First-principles data

When SrLiZn₂Ga (space group Imm2, no. 44) is calculated with r2SCAN+SOC, the density of states N(E) averaged over approximately EF ± 0.2 eV is 0.486 states/eV per atom. When Zr₃W (space group Immm, no. 71) is calculated with vdW-DF-C09, the density of states N(E) averaged over approximately EF ± 0.2 eV is 1.191 states/eV per atom and the mean Fermi speed is 3.717 10⁵ m/s. When CaPdAlSi₂ (space group I4̄m2, no. 119) (+1.2% biaxial strain in the (100) plane) is calculated with r2SCAN+SOC, the density of states N(E) averaged over approximately EF ± 0.2 eV is 0.208 states/eV per atom, the elastic strain energy is 3.273 meV/atom and the mean in-plane normal stress in the tension-positive convention is 2.437 GPa. We ran DFT-LDA on ordered Ge₀.₇₅Sn₀.₂₅Te (space group I4̄2m, no. 121) and found that its density of states N(E) averaged over approximately EF ± 0.2 eV is 0.450 states/eV per atom. We ran HSE06 hybrid DFT on ordered In₀.₅GaAl₀.₅NAs (space group Pm, no. 6) and found that its density of states N(E) averaged over approximately EF ± 0.2 eV is 0.086 states/eV per atom. We ran HSE06 hybrid DFT on Hf₂Zr₃Rh (space group R3̄m, no. 166) and found that its density of states N(E) averaged over approximately EF ± 0.2 eV is 0.943 states/eV per atom. When Ti₂Ru (space group P4/mmm, no. 123) is calculated with HSE12, the density of states N(E) averaged over approximately EF ± 0.2 eV is 0.501 states/eV per atom. When Rh₂Al₃ (space group P3̄m1, no. 164) is calculated with r2SCAN+rVV10, the density of states N(E) averaged over approximately EF ± 0.2 eV is 0.548 states/eV per atom. We ran HISS on LaCo₂Si₂ (space group I4/mmm, no. 139) (on the lattice of LaOs2Si2) and found that its density of states N(E) averaged over approximately EF ± 0.2 eV is 0.254 states/eV per atom, its spin polarisation in the vicinity of the Fermi level is 2.09 % and its highest spin moment of any atom is 1.897 μ_B. We ran DFT-LDA on ScZrRhCu (space group F4̄3m, no. 216) (at 6 GPa) and found that its density of states N(E) averaged over approximately EF ± 0.2 eV is 0.713 states/eV per atom and its mean Fermi speed is 4.075 10⁵ m/s. We ran rSCAN on Y₂CoZnC (space group P4/mmm, no. 123) and found that its density of states N(E) averaged over approximately EF ± 0.2 eV is 0.563 states/eV per atom. When V₂SiSb₃ (space group P4̄m2, no. 115) is calculated with r2SCAN-L, the density of states N(E) averaged over approximately EF ± 0.2 eV is 0.525 states/eV per atom. We ran r2SCAN meta-GGA on NiCu2Si (space group I4/mmm) and found that its density of states N(E) averaged over approximately EF ± 0.2 eV is 0.345 states/eV per atom and its mean Fermi speed is 6.735 10⁵ m/s. We ran r2SCAN meta-GGA on SrAgZn (space group Imm2, no. 44) and found that its density of states N(E) averaged over approximately EF ± 0.2 eV is 0.583 states/eV per atom, its directionally averaged bare plasma frequency is 4.252 eV and its (ρλ)_avg over directions is 17.44 10⁻¹⁶ Ω m². When V₂CAl (space group R3̄m, no. 166) (on the lattice of V2CSn) is calculated with HSE06 hybrid DFT, the density of states N(E) averaged over approximately EF ± 0.2 eV is 0.596 states/eV per atom and the mean Fermi speed is 3.902 10⁵ m/s. We ran r2SCAN+rVV10 on TiTa₂NbC₂ (space group Pm, no. 6) and found that its density of states N(E) averaged over approximately EF ± 0.2 eV is 0.574 states/eV per atom. When Hf₃In₃Al₂ (space group P6̄2m, no. 189) is calculated with r2SCAN+SOC, the density of states N(E) averaged over approximately EF ± 0.2 eV is 0.419 states/eV per atom. We ran r2SCAN meta-GGA on SnTaF6 (space group Fm-3m) (on the lattice of FeTaF6) and found that its density of states N(E) averaged over approximately EF ± 0.2 eV is 1.536 states/eV per atom. We ran OFR2 on ZrTi₂Ru₃ (space group P4/mmm, no. 123) and found that its density of states N(E) averaged over approximately EF ± 0.2 eV is 0.251 states/eV per atom. We ran DFT (PBEsol) on W₄Rh (space group R3̄m, no. 166) (on the lattice of Nb4Rh) and found that its density of states N(E) averaged over approximately EF ± 0.2 eV is 1.222 states/eV per atom, its directionally averaged bare plasma frequency is 4.886 eV, its intraband plasma energy for polarisation parallel to the basal plane is 4.624 eV, its (ρλ)_avg over directions is 8.048 10⁻¹⁶ Ω m², its basal-plane ρλ is 8.706 10⁻¹⁶ Ω m² and its c-axis resistivity scaling figure of merit (ρ0λ) is 6.991 10⁻¹⁶ Ω m². When TiPtSSe3 (space group P3m1) is calculated with DFT-LDA, the density of states N(E) averaged over approximately EF ± 0.2 eV is 0.366 states/eV per atom. We ran DFT (PBEsol) on LaCo₃Pd₂ (space group Cmmm, no. 65) (-3% uniaxial strain along [010]) and found that its density of states N(E) averaged over approximately EF ± 0.2 eV is 1.024 states/eV per atom, its spin polarisation in the vicinity of the Fermi level is -65.74 %, its highest spin moment of any atom is 1.559 μ_B, its elastic strain energy is 7.710 meV/atom and its axial stress under uniaxial loading (tensile positive) is -5.152 GPa. When Nb₆IrAl (space group Pm3̄, no. 200) (on the lattice of W6IrAl) is calculated with HSE12, the density of states N(E) averaged over approximately EF ± 0.2 eV is 0.580 states/eV per atom. When VNbMoP₃ (space group R3, no. 146) (-1.6% biaxial strain in the (0001) plane) is calculated with HSE06 hybrid DFT, the density of states N(E) averaged over approximately EF ± 0.2 eV is 0.409 states/eV per atom, the elastic strain energy is 7.041 meV/atom and the mean in-plane normal stress in the tension-positive convention is -5.066 GPa. We ran SOGGA on LiB (space group P63/mmc) (on the lattice of IrB) and found that its density of states N(E) averaged over approximately EF ± 0.2 eV is 0.418 states/eV per atom and its mean Fermi speed is 5.715 10⁵ m/s. We ran HSE06 hybrid DFT on TiNi₆In (space group P4/mmm, no. 123) (on the lattice of VNi6In) and found that its density of states N(E) averaged over approximately EF ± 0.2 eV is 0.511 states/eV per atom. We ran DFT (PBEsol) on HfPtPdCu (space group I4̄m2, no. 119) and found that its density of states N(E) averaged over approximately EF ± 0.2 eV is 0.357 states/eV per atom and its mean Fermi speed is 5.586 10⁵ m/s. In the lab, W (Im-3m) shows a plasma energy of 6.4 eV. In the lab, W (Im-3m) shows a product of resistivity and mean free path of 10.1 10⁻¹⁶ Ω m² (film, by Fuchs' model, Fuchs-Sondheimer fit of resistivity against thickness). When alpha-tungsten is calculated with DFT (PBEsol), the density of states N(E) averaged over approximately EF ± 0.2 eV is 0.464 states/eV per atom, the mean Fermi speed is 8.192 10⁵ m/s, the directionally averaged bare plasma frequency is 7.788 eV and the (ρλ)_avg over directions is 7.986 10⁻¹⁶ Ω m². When SbAl₂B₂As₅ (space group R3m, no. 160) is calculated with HLE17, the density of states N(E) averaged over approximately EF ± 0.2 eV is 0.388 states/eV per atom. When Sn2Pb5Si (space group P3m1) is calculated with r2SCAN meta-GGA, the density of states N(E) averaged over approximately EF ± 0.2 eV is 0.238 states/eV per atom. We ran HSE06 hybrid DFT on RhPt₂Cu (space group Pmmm, no. 47) and found that its density of states N(E) averaged over approximately EF ± 0.2 eV is 0.696 states/eV per atom and its mean Fermi speed is 3.713 10⁵ m/s. We ran revTPSS on PdNiCuSn (space group I-4m2) and found that its density of states N(E) averaged over approximately EF ± 0.2 eV is 0.425 states/eV per atom and its mean Fermi speed is 6.538 10⁵ m/s.